Q: What does DFT-r2SCAN give for BaGe7P10 (P1)?
A: The enthalpy of formation is -0.19 eV atom⁻¹.

Task: estimate the DFT-PBEsol result for MnIn (P4/mmm).
Answer: elastic stiffness constant C12 40.48 GPa, elastic stiffness constant C13 71.49 GPa, elastic stiffness constant C33 130.7 GPa, elastic stiffness constant C44 69.91 GPa, maximum spin magnetic moment on a single atom 2.873 μB and νH 0.259

Q: What does PET-MAD-S 1.6 (machine-learned potential) give for zirconium monoboride (Pnma)?
A: The mean atomic volume is 13.6 Å³ per atom.

Task: estimate the DFT-PBEsol result for CsCu2Br3 (Cmcm).
Answer: mean atomic volume 28.9 Å³ per atom
As measured, CsCu2Br3 (Cmcm) has a volume of 29.52 Å³/atom (diffraction).

Q: What does vdW-DF-C09 give for MgIrNiGa (F-43m) (remark: without LO-TO splitting)?
A: The highest Γ-point phonon frequency is 340 cm^-1.

Task: estimate the DFT-r2SCAN result for Cd4SSe2Te (I-42m).
Answer: harmonic mean of the directional hole effective masses 0.262 m₀

Task: estimate the rVV10 result for Ba2CuBr6 (I4/mmm).
Answer: mean density of states in a window of roughly ±0.2 eV centred on EF 0.349 states/eV per atom

Q: What does rVV10 give for TaMnSe5 (P21/m) (+1.5% [010] uniaxial strain, lateral dimensions fixed) (remark: not the ground state)?
A: The total magnetic moment per atom is 0.52 μB/atom.

Q: What does DFT-HSE06 give for CrSbS2 (C2/m)?
A: The mean atomic volume is 20.9 Å³ per atom.

Task: estimate the DFT-r2SCAN result for NbMoN2 (P-3m1).
Answer: enthalpy of formation -0.85 eV atom⁻¹

Q: What does rSCAN give for Sc6YGaN8 (C2) (remark: doubtful: it includes the strain energy of another functional's geometry)?
A: The enthalpy of formation is -1.88 eV atom⁻¹.

Task: estimate the SOGGA11 result for TiNb2Si3Ge3 (C2).
Answer: calculated Eg 0.00 eV

Task: estimate the DFT-PBEsol result for SnGe2C4Si (I-42m).
Answer: mean atomic volume 12.4 Å³ per atom

Task: estimate the DFT-PBEsol result for Ta5Mo (Cmmm) (at 16 GPa).
Answer: mean density of states in a window of roughly ±0.2 eV centred on EF 1.036 states/eV per atom

Task: estimate the DFT-HSE06 result for LiScTi2O6 (R3).
Answer: a 5.132 Å, length of lattice vector c 13.66 Å, ρ_calc 3.894 g/cm3 and mean distance to the closest neighbouring atom 1.901 Å

Task: estimate the MACE-MPA-0 (machine-learned potential) result for Al2InAs3 (Cmc21) (uniaxial strain ∥ [001]: -0.75%).
Answer: mean atomic volume 25.2 Å³ per atom